With HSE06 hybrid DFT, we obtain for tetragonal BeCd₃Te₄ (space group I4̄2m) a calculated smallest valence-to-conduction band separation at the same k-point of 2.04 eV. Calculations on wittichenite Cu₃BiS₃ with HSE06 hybrid DFT yield a calculated smallest valence-to-conduction band separation at the same k-point of 1.86 eV and a calculated Eg (with SOC) of 1.29 eV. When Cu3BiS3 (P212121) is measured, the optical gap is 1.2 eV (direct forbidden Tauc fit, optical absorption). When Cu3BiS3 (P212121) is measured, the smallest direct gap is 1.18 eV (film, 80 K, optical absorption onset). Calculations on monoclinic SnHgAg₂Te₂Se₂ (space group C2) with HSE06+D3 yield a calculated smallest valence-to-conduction band separation at the same k-point of 0.50 eV, a calculated Eg (with SOC) of 0.34 eV, a calculated density of 6.72 g cm⁻³ and an E_hull (compound itself excluded from the hull) of 56 meV atom⁻¹. Calculations on orthorhombic BaSbF₅ (space group Pbcm) with HSE06 hybrid DFT yield a calculated smallest valence-to-conduction band separation at the same k-point of 6.22 eV. With HSE06 hybrid DFT, we obtain for rhombohedral Rb₆OBr₄ (space group R3̄c) a calculated smallest valence-to-conduction band separation at the same k-point of 2.79 eV. With r2SCAN meta-GGA, we obtain for CsPbIBr2 (space group P4/mbm) a calculated smallest valence-to-conduction band separation at the same k-point of 1.98 eV. Calculations on cubic TiAg₃KSe₄ (space group P4̄3m) with HSE06 hybrid DFT yield a calculated smallest valence-to-conduction band separation at the same k-point of 2.72 eV and a calculated Eg (with SOC) of 2.16 eV. Calculations on CuInTeS (space group I212121) with HSE06 hybrid DFT yield a calculated smallest valence-to-conduction band separation at the same k-point of 0.81 eV and a calculated Eg (with SOC) of 0.68 eV. Calculations on orthorhombic K₂GeAs₂ (space group Ibam) with HSE06 hybrid DFT yield a calculated smallest valence-to-conduction band separation at the same k-point of 1.69 eV. Calculations on hexagonal PbCa₃Br₈ (space group P6₃mc) with HSEsol yield a calculated smallest valence-to-conduction band separation at the same k-point of 4.93 eV, a calculated density of 3.82 g cm⁻³ and an E_hull (compound itself excluded from the hull) of 9 meV atom⁻¹. Calculations on tetragonal GaBe₂CuS₄ (space group I4̄2m) with HSE06 hybrid DFT yield a calculated smallest valence-to-conduction band separation at the same k-point of 3.61 eV, a calculated Eg (with SOC) of 3.39 eV, a calculated density of 3.52 g cm⁻³ and an E_hull (compound itself excluded from the hull) of 32 meV atom⁻¹. Calculations on B4PF9 (space group Pnma) with HSE06 hybrid DFT yield a calculated smallest valence-to-conduction band separation at the same k-point of 7.27 eV.